Simulation summary

According to PBE+D3(BJ), InGaAl2O6 in R3, No. 146 (under biaxial strain of -2.4% in the (0001) plane) (remark: doubtful) has an orientationally averaged effective hole mass (harmonic average) of 2.744 m0.
According to r2SCAN meta-GGA, K2PtCl4 in P4/mmm, No. 123 (remark: without LO-TO splitting) has a highest optical phonon frequency at Γ of 329 cm-1. Measurements on it find a highest zone-centre phonon of 333 cm⁻¹ (vibrational spectroscopy).
At the GGA-PBEsol level, Zn2PI in P-6m2, No. 187 shows a DOS at EF of 0.186 states/eV per atom and a mean magnitude of the group velocity on the Fermi surface of 5.464 10⁵ m/s.
At the Stillinger-Weber (force field) level, 6H-ZnSe in P6_3mc, No. 186 (uniaxial strain ε = +1.5% along [1-100]) shows a cell volume per atom of 23 Å³/atom. When unstrained ZnSe (F-43m) is measured, the volume is 22.76 Å³/atom (diffraction).